Within r²SCAN, CsBiSSe (space group R3m, no. 160) (-1.6% biaxial strain in the (0001) plane) is found to have an energy relative to the unstrained cell of 3.538 meV/atom and a mean in-plane stress, positive in tension of -1.116 GPa.
MgCd₃SSe₃ (space group P3m1, no. 156) was studied in r2SCANh, where its calculated band gap equals 2.07 eV.
Sc₅GaAs₆ (space group P4/mmm, no. 123) was studied in PET-OMAD-S (machine-learned potential), where its elastic constant C44 equals 23.79 GPa, its Poisson's ratio (Hill average) equals 0.283, its longitudinal speed of sound in a polycrystal equals 5.200 km/s, its transverse speed of sound in a polycrystal equals 2.859 km/s and its elastic Debye temperature equals 350.4 K.
Within PBEsol, EuHg (space group R3̄m, no. 166) is found to have a bulk modulus of 31 GPa.
TiNb₆C₂N₅ (space group Imm2, no. 44) was studied in HSE06, where its formation energy equals -1.05 eV/atom.
Within DD-RSH-CAM, InB₃N₄ (space group Amm2, no. 38) is found to have a calculated band gap of 2.07 eV.
Within LDA, Tl4MoS4 (space group P-43m) is found to have a density of states within about 0.2 eV of the Fermi level of 0.563 states/eV per atom.
Within BEEF-vdW, AgHf₂N₃ (space group P3̄m1, no. 164) (on the lattice of NaHf2N3) is found to have an electron effective mass of 0.54 m_e.
Fe₅Pt₄Ni (space group P4/mmm, no. 123) was studied in HSE06, where its calculated band gap equals 0.00 eV.
Within PET-MAD-S 1.6 (machine-learned potential), SrPb₂N₂ (space group P3̄m1, no. 164) is found to have a volume of 22.2 Å³/atom.
Within r²SCAN, LaZnAl (space group P6₃mc, no. 186) (+1.12% shear strain between [11-20] and [1-100]) is found to have a calculated band gap of 0.00 eV.
Within LDA, CuSiAsS (space group R3m, no. 160) is found to have a volume of 18.3 Å³/atom.
Within rVV10, 2H-NbSe₂ (+1.5% uniaxial strain along [1-100]) is found to have a volume of 23.2 Å³/atom. In the lab, unstrained NbSe2 (P63/mmc) shows a volume of 21.44 Å³/atom (diffraction).
Within SevenNet-l3i5 (machine-learned potential), YScCu₂O₄ (space group P3̄m1, no. 164) (-2.4% biaxial strain in the (0001) plane) is found to have an energy relative to the unstrained cell of 8.845 meV/atom and a mean in-plane stress, positive in tension of -4.239 GPa.
Within PBE0, B₃N₂P (space group Fmm2, no. 42) (at 3 GPa) is found to have an onset of strong absorption (10 per μm) of 3.908 eV, a reflectance at 589 nm of 18.33 %, a refractive index at 589 nm of 2.497, an extinction coefficient at 589 nm of 0.001, a refractive index at 193 nm of 1.857 and an extinction coefficient at 193 nm of 0.853.
TaNb₂MoC₄ (space group P1̄, no. 2) (C2/m order) was studied in LDA, where its density of states within about 0.4 eV of the Fermi level equals 0.375 states/eV per atom.
Al₄N₂AsSb (space group P3m1, no. 156) (at 20 GPa) was studied in LDA, where its density of states within about 0.2 eV of the Fermi level equals 0.240 states/eV per atom.
InGa₄P₄Sb (space group Imm2, no. 44) (-2% biaxial strain in the (001) plane) was studied in HSE06, where its calculated band gap equals 0.75 eV.
NiZnC₄N₄ (space group P4₂/mcm, no. 132) was studied in PET-OMat-S (machine-learned potential), where its volume equals 18.2 Å³/atom.
Within BLYP, CaFeIrGe₂ (space group I4̄m2, no. 119) is found to have a calculated band gap of 0.00 eV.
Within HSE06+D3, O₂BrF (space group Cc, no. 9) is found to have a density of 3.135 g/cm³, a mean distance to the nearest neighbour of 1.649 Å, a β of the conventional cell of 118.3 ° and a mean distance from the Br site to its 2 nearest neighbours of 1.593 Å.
K₃NbO₂SeS (space group Cmc2₁, no. 36) was studied in HSE06, where its calculated band gap equals 3.94 eV.
Cs₂TiF₂Br₂Cl₂ (space group Fmmm, no. 69) was studied in HSE06, where its calculated band gap equals 3.21 eV.
Z-phase NbCrN (-0.5% uniaxial strain along [110]) was studied in PBEsol, where its volume equals 10.8 Å³/atom. Measurements on unstrained NbCrN (P4/nmm) find a volume of 11.36 Å³/atom (diffraction).